Calculated properties

Ti5Ga (Cmmm, No. 65) / GGA-PBEsol / incompressibility 122 GPa
cadmoselite (cadmium(II) selenide) / DFT-LDA / incompressibility 58 GPa; vs expt.: bulk modulus 53 GPa (wurtzite)
RaO (F-43m) / GGA-PBEsol / incompressibility 49 GPa
Ba2BiPO6 (Fm-3m, No. 225) / GGA-PBEsol / incompressibility 151 GPa
MgAl2GeN4 (I-42m) / PET-MAD-S 1.6 (machine-learned potential) / incompressibility 183 GPa
Hf3B2 (P4/mbm, No. 127), on the lattice of Ta3B2 / r²SCAN / incompressibility 275 GPa
Hf2ZrTi3Sn3 (Amm2, No. 38) / PET-MAD-S 1.6 (machine-learned potential) / incompressibility 108 GPa
VMnFe4 (F-43m, No. 216) / PET-OMat-S (machine-learned potential) / incompressibility 133 GPa
SrMnAs (P4/nmm, No. 129), at 4.5 GPa / HSE (remark: doubtful: it relaxed to a cell whose proportions differ from the given one's by over 8%) / incompressibility 61 GPa
Ca3CdO4 (R-3m) / SevenNet-0 (machine-learned potential) / incompressibility 110 GPa
Li3TaNb2Co3Al3 (P1, No. 1) / SevenNet-0 (machine-learned potential) / incompressibility 137 GPa
AuPd2CoSn2 (P3m1, No. 156) / GGA-PBEsol / incompressibility 158 GPa
Mn3CoAl4 (P4/mmm, No. 123) / MACE-MPA-0 (machine-learned potential) / incompressibility 142 GPa
PdGeS (Pca2_1, No. 29) / PET-MAD-S 1.6 (machine-learned potential) / incompressibility 115 GPa
CaAuSb (P6_3mc, No. 186) / PET-OMat-S (machine-learned potential) / incompressibility 46 GPa
In2MoO6 (I-42m, No. 121) / DFT-LDA / incompressibility 159 GPa
PdAgZnGa (F-43m) / GGA-PBEsol / incompressibility 137 GPa
Ba2GeTe3 (P-3m1, No. 164) / DFT-LDA / incompressibility 44 GPa
Mg3ZnSe2Te2 (Pmm2, No. 25) / r²SCAN / incompressibility 46 GPa
La4Sn2O (I4/mmm, No. 139) / MACE-MPA-0 (machine-learned potential) / incompressibility 52 GPa
Cu4AgSn (C2/m, No. 12) / PET-MAD-S 1.6 (machine-learned potential) (remark: doubtful: it relaxed to a cell whose proportions differ from the given one's by over 8%) / incompressibility 113 GPa
Sc2AgCu2 (I4/mmm) / GGA-PBEsol / incompressibility 103 GPa
AgLiAl2Te4 (I-4, No. 82) / PET-OMat-S (machine-learned potential) / incompressibility 34 GPa
Pb4N2Se (Cmcm) / PET-OMat-S (machine-learned potential) / incompressibility 48 GPa
Pd3Se2 (R32, No. 155) / HSE / incompressibility 94 GPa
magnesium metagermanate (Pnma, No. 62), on the lattice of MgSiO3 / SG4 / incompressibility 331 GPa; vs expt.: unstrained MgGeO3 (perovskite, Pnma): bulk modulus 229 GPa
Co6AlGaSi4 (P6/mmm, No. 191) / r²SCAN / incompressibility 187 GPa
Y2Pd2O5 (P42/m), on the lattice of Y2Co2O5 / r²SCAN / incompressibility 233 GPa
ZrP2O6H2 (P-3m1, No. 164) / rev-vdW-DF2 / incompressibility 40 GPa
LiScTaCoCu2Al3 (Pm, No. 6) / r²SCAN / incompressibility 108 GPa
SrMg2AgSi (I4mm, No. 107) / SevenNet-0 (machine-learned potential) / incompressibility 40 GPa
TaNbCo3Ni3 (Amm2, No. 38) / GGA-PBEsol / incompressibility 255 GPa